Simulation summary

Within MACE-MPA-0 (machine-learned potential), Ni3Cu4 intermetallic (#139) is found to have a ΔEf of 0.01 eV/atom.

the tungsten sulfide WS2 (#194) was studied in MACE-MPA-0+D3(BJ) (machine-learned potential), where its cell volume per atom equals 17.9 Å³ per atom. In the lab, it shows a volume of 17.68 Å³/atom (diffraction).

the potassium bismuth tin oxide KBiSn2O6 (#38) (-2% strain applied along the [010] axis) was studied in DFT (PBE), where its d_max from K to its first coordination shell equals 3.617 Å and its average lateral strain equals 0.546 %.

Within PBEsol+D3(BJ), Al3NSb2 (#156) (under biaxial strain of -2.4% in the (0001) plane) (remark: doubtful) is found to have an electronic density of states at the Fermi level N(EF) of 0.373 states/eV per atom.

Within PBE+D3(BJ), Se (#152) is found to have a cell volume per atom of 24.2 Å³ per atom. Experimentally, it has a volume of 26.10 Å³/atom (diffraction).

the lithium tantalum niobium oxide Li2TaNbO6 (#146) (under biaxial strain of -2% in the (0001) plane) was studied in GLLB-SC, where its computed minimum direct band gap equals 6.089 eV.

tetragonal ZrO2 was studied in AM05, where its cell volume per atom equals 11.2 Å³ per atom. As measured, it has a volume of 11.13 Å³/atom (diffraction).

GaIn3Sb4 (Amm2) was studied in rev-vdW-DF2, where its lowest optical-branch frequency at the BZ center (negative for an imaginary mode) equals -105.9 cm^-1.